ordered Nb0.5Ta0.5Al3 (space group C2/m, #12), -1% (001) biaxial strain by DFT-PBE => longest distance from Al to its first shell of neighbours 2.902 Å, strain normal to the (001) plane 0.576 %
PtSi4C4Sn (space group R3m, #160) by rev-vdW-DF2 => density 6.360 g/cm³, mean distance to the nearest neighbour 1.975 Å, lattice constant a 3.093 Å, lattice constant c 44.83 Å, mean distance from the Pt site to its first shell of neighbours 2.368 Å
YScGaN3 (space group P3m1, #156), in the YScInN3 lattice by DFT-HSE06 => calculated smallest direct gap 2.995 eV
MnVBi2Br2 (space group Pm, #6) by DFT-PBEsol (remark: not the ground state) => density 7.523 g/cm³, mean distance to the nearest neighbour 2.626 Å, lattice constant a 6.250 Å, lattice constant b 3.480 Å, lattice constant c 6.943 Å, β of the conventional cell 92.06 °
Zr3CN (space group R3c) by PET-OMAD-S (machine-learned potential) => elastic constant C44 91.26 GPa
PtCrO2 (space group C2/m, #12) by DFT-PBE => density of states within about 0.4 eV of the Fermi level 0.182 states/eV per atom, largest spin moment on one atom 2.566 μB
Ga (space group Im-3m, #229) by DFT-PBE (remark: doubtful: it includes the strain energy of another functional's geometry) => energy relative to the Cmce structure 44.06 meV/atom
Cu2ZrP2 (space group P-3m1, #164), uniaxially strained by -2.4% along [0001] by DFT-PBEsol (remark: doubtful) => mean transverse strain 0.666 %
CO2 (space group P6222, #180) by SevenNet-l3i5+D3(BJ) (machine-learned potential) => volume 8.3 Å³/atom; vs expt.: CO2 (Pa-3): volume 14.82 Å³/atom (150 K, diffraction)
Sn4Ge9Si3 (space group P3m1), +3% uniaxial strain along [0001], other dimensions held by PET-OMAD-S (machine-learned potential) => energy relative to the unstrained cell 8.017 meV/atom, uniaxial stress, positive in tension 3.344 GPa
LiBiZr2O6 (space group C2/m, #12) by DFT-PBEsol (remark: doubtful) => hole mass (harmonic mean over directions) 2.140 m_e
InScO3 (space group P63/mmc, #194) by PET-MAD-S 1.6 (machine-learned potential) => lowest optical phonon at the zone centre (negative if imaginary) 71.55 cm⁻¹